Computed values

BaPtBi in P-6m2; r²SCAN+rVV10; mean atomic volume: 30.7 A^3/atom
GeSc2Te in R3m, #160, non-spin-polarized; r²SCAN+rVV10; mean atomic volume: 23.4 A^3/atom
ScTi2N2 in Immm; r²SCAN; mean atomic volume: 12.3 A^3/atom
Ge6LaMn6 in Cmmm, #65; r²SCAN; mean atomic volume: 16.6 A^3/atom
Ag2GeMgS4 in Pc, #7; r²SCAN; mean atomic volume: 22.4 A^3/atom
SrLaMnSbO6 in Pc; r²SCAN+U; mean atomic volume: 13.3 A^3/atom
Mo3N2 in R-3m, #166; r²SCAN; mean atomic volume: 11.2 A^3/atom
Ag4InZn in C2/m, #12; r²SCAN; mean atomic volume: 17.6 A^3/atom
RbSeO2F in Pnma; r²SCAN; mean atomic volume: 18.9 A^3/atom
Cs4Re6S13 in C2/c, #15; r²SCAN+rVV10; mean atomic volume: 24.9 A^3/atom; vs measured: volume = 25.29 Å³/atom (diffraction)
CaPt in Pm-3m; r²SCAN; mean atomic volume: 20.7 A^3/atom
AcPd2Sn2 in Fddd; r²SCAN; mean atomic volume: 24.5 A^3/atom
Ba2MnO7Si2 in P-42_1m, #113; r²SCAN+U; mean atomic volume: 15.7 A^3/atom
HMn6O12 in Cc, #9; r²SCAN; mean atomic volume: 9.3 A^3/atom
Ni3Pd7 in C2/m; r²SCAN; mean atomic volume: 13.9 A^3/atom
RuB2 (ruthenium diboride) in P6/mmm, #191; r²SCAN; mean atomic volume: 8.5 A^3/atom; vs measured: RuB2 (Pmmn): volume = 8.97 Å³/atom (diffraction)
Ni4Sc3Si4 in Immm, #71; r²SCAN; mean atomic volume: 14.1 A^3/atom
Te4TlY in P4/nbm, #125; r²SCAN; mean atomic volume: 33.8 A^3/atom
S5Sb2Te in Cmcm, #63; HSE06+D3; mean atomic volume: 28.4 A^3/atom
MgO2Zn in R-3m, #166; HSE06; mean atomic volume: 9.5 A^3/atom
AlCuTe4Zn2 in I-4, #82; r²SCAN+rVV10; mean atomic volume: 27.6 A^3/atom
KNdGeS4 in P21; r²SCAN+rVV10; mean atomic volume: 25.7 A^3/atom
PrInO3 (praseodymium indate) in Pnma, #62; r²SCAN; mean atomic volume: 13.9 A^3/atom
Ga4NP3 in Amm2, #38; r²SCAN+rVV10; mean atomic volume: 17.7 A^3/atom